When Na3AlCSe (Ima2) is calculated with LDA, the m_h* (harmonic average over directions) is 1.655 m₀. We ran GFN1-xTB (tight binding) on wurtzite InN (+1% (0001) biaxial strain) (remark: without LO-TO splitting) and found that its highest Γ-point phonon frequency is 426 cm^-1. In experiments on InN (F-43m), the highest zone-centre phonon is 457 cm⁻¹ (film, Raman scattering). When orthorhombic Sc2YN3 (Immm, no. 71) (at the lattice parameters of Sc2InN3) is calculated with PBE, the lowest zone-center optical phonon frequency (negative if imaginary) is 177.9 cm^-1. When orthorhombic MoRe (Cmmm, no. 65) is calculated with PET-OMAD-S (machine-learned potential), the ΔE (vs. Cmm2 phase) is -20.30 meV atom⁻¹. When PdNiIn3 (P3m1) is calculated with PBEsol, the volume is 19 Å^3/atom. When YScGaN3 (Imm2) is calculated with r2SCAN+rVV10, the volume is 12 Å^3/atom. We ran PBE on tetragonal Hf4NiP (P4/mcc, no. 124) and found that its a is 6.414 Å and its lattice constant c is 5.226 Å. We ran LDA on monoclinic Pb3GeO4 (Cm, no. 8) (under 3 GPa pressure) (remark: doubtful) and found that its m_h* (harmonic average over directions) is 0.600 m₀.